DFT results

* SnBaO₃ (P4/mmm), biaxially strained by -3% in the (001) plane: HSE06@PBE calculated max. energy gap near EF 3.186 eV, calculated electronic gap between occupied and empty levels 3.186 eV; vs experiment: unstrained SnBaO3 (cubic perovskite, Pm-3m): band gap 2.99 eV (single crystal, 300 K, optical absorption)
* NbCrMo (Imma): optB88-vdW N(E) within ~0.4 eV of EF 1.178 states/eV per atom